Simulation summary

Within HSE06 hybrid DFT, a V_Pd (q = 0) center (site 4 of 7) in In3Pd13 in Amm2, orthorhombic (32-site supercell, μ_Pd at the Pd-rich limit) (remark: doubtful: it includes the strain energy of another functional's geometry) is found to have a ΔEf of 1.44 eV. A Hf_Ta center in W2NbTa in P4/mmm, tetragonal (substituted fraction x = 1/8) was studied in r2SCAN meta-GGA, where its DOS near EF (about ±0.4 eV) equals 0.790 states/eV per atom. Within DFT (PBEsol), a V_Ba (q = 0) center in ZnBaCl4 in Pbcn, orthorhombic (24-atom simulation cell) is found to have a total spin magnetic moment of the cell of 1.973 Bohr magnetons and a maximum atom-resolved spin moment of 0.219 Bohr magnetons. Within mBEEF, a Pt_Ir center (next to 1 Co and 6 La) in AuCoIr2La6 in R3, rhombohedral (substituted fraction x = 1/6) (remark: doubtful: it includes the strain energy of another functional's geometry) is found to have a ΔE_sub of -0.81 eV. The (010) facet of Cd2CaCs2S4 in C2/m, monoclinic (8.4 Å slab) was studied in r2SCAN meta-GGA, where its theoretical Eg (direct) equals 1.913 eV. The (001) surface of SrRh2As2 in P21/c (4.2 Å film) was studied in DFT (PBEsol), where its DOS near EF (about ±0.2 eV) equals 0.942 states/eV per atom. Within vdW-DF2, a Se_Br center in hexagonal lanthanum bromide (substituted fraction x = 1/18) is found to have a total spin magnetic moment of the cell of 0.999 Bohr magnetons and a maximum atom-resolved spin moment of 0.434 Bohr magnetons. Within EAM (force field), Ag2Ta3 in Fmmm, orthorhombic (remark: doubtful: it relaxed to a cell whose proportions differ from the given one's by over 8%) is found to have a bulk modulus of 139 GPa. Within r2SCAN meta-GGA, the (10-10) surface of ZrTa2 in P63/mmc (4.8 Å film) is found to have a surface energy σ of 2.08 J/m^2. Within r2SCAN meta-GGA, Sn2GaPtBa in I4mm, tetragonal is found to have a lattice constant a of 4.791 Å and a unit-cell parameter c of 11.00 Å. Within HSE06 hybrid DFT, the (010) facet of VAgCs2S4 in Fddd, orthorhombic (7.0 Å slab) is found to have a theoretical Eg (direct) of 2.555 eV. Within WC, Nb in Im-3m is found to have an average volume per atom of 17.6 Å³/atom. In the lab, Nb (Im-3m) shows a volume of 18.56 Å³/atom (diffraction). A Co_Pt center (5-fold site) in Pt2GdSi2 in P4/nmm, tetragonal (25% Co doping) was studied in optB86b-vdW+U+SOC, where its DOS near EF (about ±0.4 eV) equals 0.509 states/eV per atom, its total spin magnetic moment of the cell equals 14.23 Bohr magnetons, its maximum atom-resolved spin moment equals 6.862 Bohr magnetons and its largest single-atom μ_orb (magnitude) equals 0.009 Bohr magnetons. A V_N (q = 0) center (site 3 of 3) in WTa4C2N3 in P3m1, trigonal (supercell size: 40 atoms, reference: pure elements) was studied in BEEF-vdW (remark: doubtful: it includes the strain energy of another functional's geometry), where its ΔEf equals 3.96 eV. Within r2SCAN+SOC, a substitutional vanadium impurity at the tantalum site (site 1 of 3) in InTa5 in C2/m, monoclinic (substituted fraction x = 1/20) (remark: doubtful: it includes the strain energy of another functional's geometry) is found to have a ΔE_sub of -0.03 eV. The (100) facet of ScGdSi in I4/mmm, tetragonal (8.3 Å slab) was studied in DFT (PBEsol), where its work function equals 3.31 eV. Cs2SeF2Cl4 in I4/mmm, tetragonal was studied in r2SCAN meta-GGA, where its lattice constant a equals 7.126 Å and its unit-cell parameter c equals 10.30 Å. Sc2Ba3O7 in I4/mmm, tetragonal was studied in MS1 (remark: doubtful: a missing or small moment may come from starting with too little spin, or none), where its DOS near EF (about ±0.4 eV) equals 0.933 states/eV per atom. Within HSE06 hybrid DFT, a Pb_Ti center (site 3 of 3) in Ti5Zr2N7 in R-3m, rhombohedral (20% Pb doping) is found to have a DOS near EF (about ±0.4 eV) of 0.196 states/eV per atom. ZrGeSSe3 in Cmc21 was studied in r2SCAN+D3(BJ), where its formation energy equals -0.96 eV per atom. La4CoSb2 in Cmmm was studied in r2SCAN meta-GGA, where its average volume per atom equals 29.9 Å³/atom. A V_Ga (q = 0) center (site 1 of 3) in Al5Ga3N7As in Cm, monoclinic (32-atom simulation cell) was studied in r2SCAN meta-GGA, where its DOS near EF (about ±0.4 eV) equals 0.055 states/eV per atom. Pb substituting for As (9-fold site) in YRu6As4 in P-6m2 (1 in 12) was studied in DFT (PBEsol), where its ΔE_sub equals 3.51 eV. Within r2SCAN meta-GGA, a V_Ni (q = 0) center in InNiZrSe3 in Cmcm, orthorhombic (36-atom simulation cell) is found to have a DOS near EF (about ±0.4 eV) of 0.514 states/eV per atom.